Computed values

[MS1] tetragonal intermetallic MnFe₂Pt (I4/mmm, #139) (remark: not the ground state): magnetic moment = 2.32 μB/atom
[MGGAC] tetragonal intermetallic Hf₄Fe (100) surface (I4/m, #87), 7.7 Å film: magnetic moment = 0.16 μB/atom
[DFT-PBEsol] orthorhombic intermetallic CrIr₅ (010) surface (Cmmm, #65), 11.4 Å film: magnetic moment = 0.13 μB/atom
[DFT-r2SCAN] Ru2Co3 (C2/m), (100) surface, 10.9 Å film: magnetic moment = 1.60 μB/atom
[r2SCAN+rVV10] tetragonal intermetallic Sc₂ZrCo₃ (P4/mmm, #123): magnetic moment = 0.24 μB/atom
[SOGGA] IrRhCo10Ni2 (Pm): magnetic moment = 1.32 μB/atom
[DFT-r2SCAN] Co (P6/mmm), (0001) surface, 10.4 Å film: magnetic moment = 1.79 μB/atom
[PBEsol+U+D3(BJ)] GdPtP (gadolinium platinum phosphide), (11-20)-oriented film, about 10 Å thick: magnetic moment = 2.38 μB/atom
[TM] tetragonal intermetallic CrMn₂Ni₅ (I4/mmm, #139) (remark: doubtful): magnetic moment = 0.76 μB/atom
[DFT-r2SCAN] Co5Pt6Cu, (010) film, about 11 Å thick ({110} on the underlying tetragonal axes), with Ir for the outermost Co (remark: doubtful): magnetic moment = 0.67 μB/atom
[DFT-HSE06] tetragonal ScCo₄Sb₂ (scandium cobalt antimonide) (P4₂/mnm, #136), (100) face, 10.9 Å film: magnetic moment = 1.05 μB/atom
[DFT-r2SCAN] tetragonal intermetallic MnCo₃Al₄ (110) surface (P4/mmm, #123), 4.0 Å film: magnetic moment = 0.91 μB/atom
[DFT-r2SCAN] PrCd2, (10-10) film, about 9 Å thick, with Li for the outermost Cd: magnetic moment = 1.10 μB/atom
[rVV10] ZrTaNbMoS8 (Pmm2) (remark: doubtful: two programs disagree under rVV10): magnetic moment = 0.08 μB/atom
[LDA (VWN)] cubic neptunium monophosphide (Pm-3m, #221): magnetic moment = 1.85 μB/atom
[DFT-r2SCAN] trigonal Mn₂NiO₈ (manganese nickel oxide) (P-3, #147), 2D slab, 3 layers: magnetic moment = 0.18 μB/atom
[DFT-r2SCAN] monoclinic Na₂CuF₄ (sodium copper fluoride) (P2₁/c, #14), (010) face, 13.8 Å film: magnetic moment = 0.14 μB/atom
[PBEsol+SOC] monoclinic FeCr₂Se₄ (iron chromium selenide) (C2/m, #12), (110) face, 10.2 Å film: magnetic moment = 1.04 μB/atom
[DFT-r2SCAN] rhombohedral intermetallic Ru₂CoNi₂Al₃ (11-20) surface (R3m, #160), 10.2 Å film: magnetic moment = 0.44 μB/atom
[DFT-HSE06] L10 FeNi (P4/mmm): magnetic moment = 1.80 μB/atom; vs experimental value: Fe0.5Ni0.5 (alloy, Fm-3m): saturation moment per atom 1.65 μB (magnetisation)
[DFT-HSE06] tetragonal intermetallic Fe₄CoAl (P4/mmm, #123): magnetic moment = 2.15 μB/atom
[DFT-r2SCAN] tetragonal intermetallic Fe₄Rh₅Zn (101) surface (P4/mmm, #123), 11.6 Å film: magnetic moment = 1.82 μB/atom
[DFT-r2SCAN] intermetallic ZrCoPt₂, (100)-oriented film, about 8 Å thick ({110} on the underlying tetragonal axes), with Ni for the outermost Co: magnetic moment = 0.20 μB/atom
[DFT-r2SCAN] intermetallic WRu₅, (10-10)-oriented film, about 8 Å thick ({11-20} on the underlying hexagonal axes), with Co for the outermost Ru: magnetic moment = 0.71 μB/atom